1. Ga5P2As3 [I-4m2], -2.4% biaxial strain in the (001) plane, other dimensions held: PBE electron effective mass 0.06 electron masses
2. tetragonal RuNbSr2O6 [P4/mbm]: PBEsol volume 12.4 Å³ per atom
3. rock-salt tin telluride, under biaxial strain of -1.5% in the (001) plane: SevenNet-0 (machine-learned potential) (remark: without LO-TO splitting) highest zone-center phonon 39 cm⁻¹; vs experiment: unstrained SnTe (rock salt, Fm-3m): zone-centre TO phonon = 3.2 meV (4 K)
4. cubic GeNiSi [F-43m]: PET-OMat-S (machine-learned potential) (remark: without LO-TO splitting) highest zone-center phonon 253 cm⁻¹
5. L10 NiFe, under biaxial strain of +2% in the (001) plane: r2SCAN magnetic moment 1.76 μB per atom; vs experiment: unstrained NiFe (alloy, Fm-3m): saturation moment per atom = 1.64 μB (magnetic induction)
6. CoPd [P-6m2], +1.5% uniaxial strain along [0001]: MACE-MPA-0 (machine-learned potential) lowest optical phonon at the zone centre (negative if imaginary) 118.3 cm⁻¹
7. rhombohedral Ni3ZnO4 [R-3m], under biaxial strain of +2% in the (0001) plane: mBJ calculated band gap 3.64 eV
8. monoclinic Si4C [C2/m], pressurized to 9 GPa: GFN1-xTB (tight binding) volume 16.3 Å³ per atom
9. tetragonal FePd2Co [P4/mmm]: PBEsol density of states at the Fermi level 0.952 states/eV per atom, mean Fermi velocity 2.978 10⁵ m/s, spin polarisation near the Fermi level -69.67 %, largest spin moment on one atom 3.079 μB
10. WRu2Al [Fm-3m]: PET-OMat-S (machine-learned potential) volume 14.3 Å³ per atom
11. Cr3Te4, 2D form: LDA calculated band gap 0.00 eV
12. B20 cobalt monosilicide [P2_13], under biaxial strain of +1% in the (111) plane: PBE volume 11.0 Å³ per atom